Within r²SCAN, Fe5Co8Ge3 (space group Pm-3m) is found to have a net spin moment of 1.74 μB per atom.

Within r²SCAN, K2PtP4 (space group C2/m) is found to have a net spin moment of 0.00 μB per atom.

rhombohedral rubidium barium fluoride RbBaF3 (space group R3c) was studied in HSE06, where its net spin moment equals 0.00 μB per atom.

Rb2Cr3S4 (space group Cm) was studied in r2SCAN+rVV10 (remark: the magnetic order is undecided), where its net spin moment equals 0.00 μB per atom.

rhombohedral cesium chloride Cs3Cl2 (space group R-3m) was studied in r2SCAN+rVV10, where its net spin moment equals 0.00 μB per atom.

rhombohedral scandium zirconium phosphide Sc3Zr2P4 (space group R-3m) was studied in r²SCAN, where its net spin moment equals 0.00 μB per atom.

Within r2SCAN+rVV10, tetragonal thallium bismuth oxide TlBiO2 (space group P4/nmm) is found to have a net spin moment of 0.00 μB per atom.

Within r²SCAN, orthorhombic EuB2O3F2 (space group Pnma) is found to have a net spin moment of 0.88 μB per atom.

Within HSE06, hexagonal thallium silver sulfide TlAg5S3 (space group P63/mcm) is found to have a net spin moment of 0.00 μB per atom.

Within r²SCAN, triclinic lutetium thorium tantalum oxide LuThTaO6 (space group P-1) is found to have a net spin moment of 0.00 μB per atom.

cubic scandium germanide Sc3Ge (space group Pm-3m) was studied in GGA-PBE, where its net spin moment equals 0.48 μB per atom.

hexagonal beryllium thallium antimonide BeTlSb (space group P-6m2) was studied in r²SCAN, where its net spin moment equals 0.00 μB per atom.

Within r²SCAN, monoclinic scandium nickel silicide ScNiSi (space group C2/m) is found to have a net spin moment of 0.00 μB per atom.

Within GGA-PBE, LaMgB8 (space group Pmmm) is found to have a net spin moment of 0.00 μB per atom.

Within GGA-PBE, orthorhombic barium manganese oxide BaMn2O3 (space group Immm) is found to have a net spin moment of 0.00 μB per atom.

monoclinic intermetallic Sc5Mn3Fe2Ni20 (space group C2) was studied in r²SCAN, where its net spin moment equals 0.87 μB per atom.

Within r2SCAN+U, triclinic lithium manganese oxide Li3Mn2O5 (space group P-1) is found to have a net spin moment of 0.70 μB per atom.

Cu2WSe4 (space group I-42m) was studied in optB86b-vdW, where its net spin moment equals 0.00 μB per atom.

tetragonal lead mercury fluoride PbHg2F6 (space group I4/mmm) was studied in r2SCAN+rVV10, where its net spin moment equals 0.00 μB per atom.

Within GGA-PBEsol, tetragonal lanthanum manganese germanide LaMn2Ge2 (space group I4/mmm) is found to have a net spin moment of 0.00 μB per atom. In the lab, it shows a net moment of 0.624 μB/atom (roughly, the net moment of a noncollinear order, at 10 K, by SQUID magnetometry, on a single crystal).

TiCl2F (space group P42/mmc) was studied in r2SCAN+U+rVV10 (remark: the magnetic order is undecided), where its net spin moment equals 0.25 μB per atom.

Within GGA-PBE, tetragonal barium calcium scandium oxide BaCaSc2O5 (space group P4/mmm) is found to have a net spin moment of 0.00 μB per atom.

Within r²SCAN, rhombohedral intermetallic ScHf2Ni9 (space group R-3m) (remark: the magnetic order is undecided) is found to have a net spin moment of 0.03 μB per atom.

barite-type KClO4 was studied in r²SCAN, where its net spin moment equals 0.00 μB per atom.

cubic beryllium aluminum boride BeAlB (space group F-43m) was studied in GGA-PBE, where its net spin moment equals 0.00 μB per atom.

cubic K3SbSe3 (space group P213) was studied in r2SCAN+rVV10, where its net spin moment equals 0.00 μB per atom.

Within r2SCAN+D4, telluronevskite (Bi3TeSe2) is found to have a net spin moment of 0.00 μB per atom.

tetragonal strontium copper fluoride SrCuF4 (space group I4/mcm) was studied in r2SCAN+rVV10, where its net spin moment equals 0.00 μB per atom.

Li5Rh6B4 (space group P4/mmm) was studied in r²SCAN, where its net spin moment equals 0.00 μB per atom.

Within GGA-PBE, tetragonal manganese cobalt palladium nitride MnCo2PdN (space group P4/mmm) is found to have a net spin moment of 1.32 μB per atom.

Within r2SCAN+rVV10, kuksite (Pb3Zn3(TeO6)(PO4)2) is found to have a net spin moment of 0.00 μB per atom.

Within GGA-PBE, tetragonal potassium cobalt vanadium oxide KCoVO4 (space group I-4) is found to have a net spin moment of 0.00 μB per atom.